First-principles data

[SevenNet-l3i5 (machine-learned potential)] rhombohedral ScInSe₂ (space group R3m): atomic volume = 26.0 Å^3/atom
[PBEsol] trigonal Hg₃Al₃S₃IBr₂ (space group P31m) (remark: doubtful): mean clamped-ion dielectric constant = 7.027, orientationally averaged refractive index in the long-wavelength limit = 2.651
[PBEsol on HSE06 bands + SOC] hexagonal ordered W₀.₅Mo₀.₅S₂ (space group P6̄m2): 300 K ab-plane hole mobility μh = 699.5 cm² V⁻¹ s⁻¹, out-of-plane (c-axis) hole mobility at 300 K = 409.7 cm² V⁻¹ s⁻¹, mean mobility of holes parallel to the strained plane at 300 K = 699.5 cm² V⁻¹ s⁻¹, hole mobility μ⊥ at 300 K (perpendicular to the strain plane) = 409.7 cm² V⁻¹ s⁻¹
[r2SCAN] monoclinic CaAl₂O₄ (space group P2₁/m), +2.4% [100] uniaxial strain: a = 5.693 Å, lattice parameter b = 3.733 Å, lattice parameter c = 7.058 Å, D_calc = 3.574 g/cm^3, nearest-neighbor distance averaged over all atoms = 1.958 Å, shortest O–neighbor distance in the first coordination shell = 1.885 Å; vs expt.: CaAl2O4 (P21/m): a = 5.556, b = 3.763, c = 7.056 Å (on the paper's own axes); unstrained CaAl2O4 (orthorhombic): density = 2.98 g/cm³ (single crystal)